Simulation summary

| formula | symmetry | system | method | remark | result | lab value |
|---|---|---|---|---|---|---|
| TiNi3 | Pm-3m | on the lattice of TiPt3 | EAM (force field) | - | VRH shear modulus G 19.17 GPa; E$_{Hill}$ 52.45 GPa; C$_{11}$ 78.19 GPa; C$_{12}$ 60.24 GPa; C$_{44}$ 31.68 GPa; Poisson's ratio (Voigt–Reuss–Hill average) 0.368 | - |
| In$_3$B$_2$As$_5$ | #160 | - | PET-OMat-S (machine-learned potential) | - | VRH shear modulus G 25.91 GPa; E$_{Hill}$ 68.09 GPa; Poisson's ratio (Voigt–Reuss–Hill average) 0.314; theoretical Vickers hardness (H$_v$, empirical model) 3.913 GPa; v$_L$ (polycrystal) 4.223 km/s; transverse sound velocity v$_t$ of the polycrystalline aggregate 2.200 km/s | - |
| Sr$_2$ZrTaO$_6$ | #123 | - | PET-OMat-S (machine-learned potential) | - | VRH shear modulus G 74.36 GPa; E$_{Hill}$ 193.8 GPa; C$_{11}$ 331.0 GPa; C$_{12}$ 79.14 GPa; C$_{13}$ 81.78 GPa; C$_{33}$ 329.5 GPa | - |
| W$_6$GaAl | #200 | - | MACE-MPA-0 (machine-learned potential) | - | VRH shear modulus G 137.1 GPa; E$_{Hill}$ 355.2 GPa; C$_{11}$ 542.4 GPa; C$_{12}$ 162.6 GPa; C$_{44}$ 110.0 GPa; Poisson's ratio (Voigt–Reuss–Hill average) 0.295 | - |
| wurtzite zinc sulfide | - | starting from the wurtzite structure | Stillinger-Weber (force field) | - | VRH shear modulus G 22.27 GPa; E$_{Hill}$ 61.13 GPa; energy per atom referenced to the R3m structure 0.00 meV/atom | shear modulus = 33.3 GPa (single crystal), Young's modulus = 87.3 GPa (single crystal) |
| Zr$_3$TiSi$_4$ | #6 | - | PET-OMAD-S (machine-learned potential) | - | VRH shear modulus G 91.91 GPa; E$_{Hill}$ 225.8 GPa; Poisson's ratio (Voigt–Reuss–Hill average) 0.228; v$_L$ (polycrystal) 6.945 km/s; transverse sound velocity v$_t$ of the polycrystalline aggregate 4.121 km/s; Debye temperature from elastic constants 532.2 K | - |
| Ni$_3$Sn$_2$Sb$_2$ | #8 | - | MACE-MPA-0 (machine-learned potential) | - | VRH shear modulus G 43.40 GPa; E$_{Hill}$ 113.1 GPa; Poisson's ratio (Voigt–Reuss–Hill average) 0.303; v$_L$ (polycrystal) 4.279 km/s; transverse sound velocity v$_t$ of the polycrystalline aggregate 2.275 km/s; Debye temperature from elastic constants 285.7 K | - |
| zinc-blende InP | F-43m | - | PET-OMat-S (machine-learned potential) | - | VRH shear modulus G 30.76 GPa; E$_{Hill}$ 78.45 GPa; C$_{11}$ 84.80 GPa; C$_{12}$ 44.82 GPa; C$_{44}$ 41.07 GPa; Poisson's ratio (Voigt–Reuss–Hill average) 0.275 | shear modulus = 36.5 GPa (zincblende, isotropic polycrystal average), Young's modulus = 86 GPa, C11 = 101.1 GPa (298 K), C12 = 57.6 GPa (single crystal, 298 K), C44 = 45.6 GPa (zincblende, 300 K), Poisson's ratio = 0.292 (isotropic average of measured elastic constants) |
| TiMoN$_2$ | #123 | - | MACE-MPA-0 (machine-learned potential) | - | VRH shear modulus G 79.70 GPa; E$_{Hill}$ 218.4 GPa; C$_{11}$ 402.0 GPa; C$_{12}$ 305.8 GPa; C$_{13}$ 143.0 GPa; C$_{33}$ 534.4 GPa | - |
| HfSiC2 | P63mc | - | PET-OMat-S+D3(BJ) (machine-learned potential) | - | VRH shear modulus G 45.59 GPa; E$_{Hill}$ 125.1 GPa; C$_{11}$ 264.3 GPa; C$_{12}$ 93.23 GPa; C$_{13}$ 126.1 GPa; C$_{33}$ 252.8 GPa | - |
| titanium orthosilicate | #216 | in the SnSiO$_4$ lattice | PBE+U | - | VRH shear modulus G 30.97 GPa; E$_{Hill}$ 82.07 GPa; C$_{11}$ 107.0 GPa; C$_{12}$ 63.64 GPa; C$_{44}$ 39.32 GPa | - |
| In2PAs | P-4m2 | - | GFN1-xTB (tight binding) | - | VRH shear modulus G 18.88 GPa; E$_{Hill}$ 51.28 GPa; C$_{11}$ 90.84 GPa; C$_{12}$ 39.24 GPa; C$_{13}$ 51.47 GPa; C$_{33}$ 77.01 GPa | - |
| indium arsenide | #186 | in the InP lattice | DFT-PBE | - | VRH shear modulus G 23.03 GPa; E$_{Hill}$ 63.00 GPa; C$_{11}$ 112.9 GPa; C$_{12}$ 69.25 GPa; C$_{13}$ 54.45 GPa; C$_{33}$ 133.7 GPa | unstrained InAs (F-43m): shear modulus = 28 GPa, Young's modulus = 76 GPa (polycrystal) |
| MnTi$_2$PbO$_6$ | #146 | - | PET-OMat-S (machine-learned potential) | - | VRH shear modulus G 42.98 GPa; E$_{Hill}$ 114.7 GPa; C$_{11}$ 238.0 GPa; C$_{12}$ 97.65 GPa; C$_{13}$ 58.69 GPa; C$_{33}$ 161.1 GPa | - |
| HfWN$_2$ | #187 | - | SevenNet-0 (machine-learned potential) | - | VRH shear modulus G 73.23 GPa; E$_{Hill}$ 202.4 GPa; C$_{11}$ 411.4 GPa; C$_{12}$ 263.0 GPa; C$_{13}$ 192.8 GPa; C$_{33}$ 453.5 GPa | - |
| AgTe$_3$ | #229 | - | MACE-MPA-0 (machine-learned potential) | - | VRH shear modulus G 19.41 GPa; E$_{Hill}$ 51.21 GPa; C$_{11}$ 101.3 GPa; C$_{12}$ 20.14 GPa; C$_{44}$ 11.25 GPa; Poisson's ratio (Voigt–Reuss–Hill average) 0.319 | - |
| AlNi | P4/mmm | on the lattice of AlCu | SevenNet-l3i5 (machine-learned potential) | doubtful: it relaxed to a cell whose proportions differ from the given one's by over 8% | VRH shear modulus G 37.68 GPa; E$_{Hill}$ 100.8 GPa; C$_{11}$ 184.3 GPa; C$_{12}$ 60.78 GPa; C$_{13}$ 79.59 GPa; C$_{33}$ 129.1 GPa | unstrained AlNi (Pm-3m): shear modulus = 71.5 GPa (polycrystal, 295 K); unstrained AlNi (B2, Pm-3m): Young's modulus = 188 GPa (polycrystal, 298 K, stoichiometric) |
| MnNi2 | I4/mmm | - | SevenNet-l3i5 (machine-learned potential) | not the ground state | VRH shear modulus G 106.8 GPa; E$_{Hill}$ 276.0 GPa; C$_{11}$ 354.8 GPa; C$_{12}$ 117.9 GPa; C$_{13}$ 174.0 GPa; C$_{33}$ 358.7 GPa | - |
| KBr | Fm-3m | on the lattice of KI | SevenNet-0 (machine-learned potential) | - | VRH shear modulus G 2.06 GPa; E$_{Hill}$ 5.32 GPa; C$_{11}$ 6.29 GPa; C$_{12}$ 3.22 GPa; C$_{44}$ 2.51 GPa; Poisson's ratio (Voigt–Reuss–Hill average) 0.291 | unstrained KBr (Fm-3m): shear modulus = 7.9 GPa, Young's modulus = 27.4 GPa; unstrained KBr (NaCl structure, Fm-3m): C11 = 34.76 GPa (single crystal, 298 K, adiabatic, ultrasonic); unstrained KBr (NaCl type, Fm-3m): C44 = 5 GPa (single crystal); unstrained KBr (cubic, Fm-3m): C12 = 5.8 GPa (single crystal, 298 K); unstrained KBr (rock salt, Fm-3m): Poisson's ratio = 0.283 (298 K, Hill average of single-crystal constants, ultrasonic pulse) |
| Ti$_3$Nb$_3$Al$_2$C$_4$ | #156 | - | SevenNet-l3i5 (machine-learned potential) | - | VRH shear modulus G 86.61 GPa; E$_{Hill}$ 224.0 GPa; C$_{11}$ 316.9 GPa; C$_{12}$ 127.8 GPa; C$_{13}$ 116.1 GPa; C$_{33}$ 274.8 GPa | - |
| MgZnO2 | R-3m | - | rigid-ion Morse (force field) | - | VRH shear modulus G 106.8 GPa; E$_{Hill}$ 267.1 GPa; energy per atom referenced to the Pmn21 structure -94.80 meV/atom | - |
| ScHfFe4 | F-43m | - | PET-OMat-S (machine-learned potential) | - | VRH shear modulus G 69.12 GPa; E$_{Hill}$ 171.7 GPa; C$_{11}$ 188.5 GPa; C$_{12}$ 72.15 GPa; C$_{44}$ 77.54 GPa | - |
| Li4PCl | R-3m | - | PET-OMat-S (machine-learned potential) | - | VRH shear modulus G 16.27 GPa; E$_{Hill}$ 39.54 GPa; C$_{11}$ 65.72 GPa; C$_{12}$ 14.21 GPa; C$_{13}$ 5.18 GPa; C$_{33}$ 37.90 GPa | - |
| magnesium germanium nitride | #160 | - | WC | - | VRH shear modulus G 63.15 GPa; E$_{Hill}$ 162.7 GPa; C$_{11}$ 234.3 GPa; C$_{12}$ 88.59 GPa; C$_{13}$ 53.84 GPa | - |